Task: estimate the BLYP result for rutile GeO$_2$.
Answer: volume 10.1 A^3/atom
Measurements on it find a volume of 9.26 Å³/atom (diffraction).

Task: estimate the LDA result for SnSiGeO$_6$ (space group P2) (P = 4 GPa).
Answer: volume 16.0 A^3/atom

Task: estimate the MACE-MPA-0 (machine-learned potential) result for GeTeO$_4$ (space group Cmmm).
Answer: volume 12.3 A^3/atom

Q: What does BLYP give for RbZn2AsSe (space group I-4m2)?
A: The volume is 31.8 A^3/atom.